Benchmark for Nd4O4Se3 (Amm2)

Density
- lab: 6.86 g/cm³ (X-ray density)
- lab: 6.76 g/cm³ (directly measured density)
- calculated, r2SCAN+rVV10: 6.69 g/cm³
- calculated, DFT-r2SCAN: 6.6 g/cm³
- calculated, HSE06+D3: 6.89 g/cm³

Volume
- lab: 19.66 Å³/atom (293 K, diffraction)
- calculated, DFT-r2SCAN: 20.09 Å³/atom
- calculated, r2SCAN+rVV10: 19.82 Å³/atom
- calculated, HSE06+D3: 19.24 Å³/atom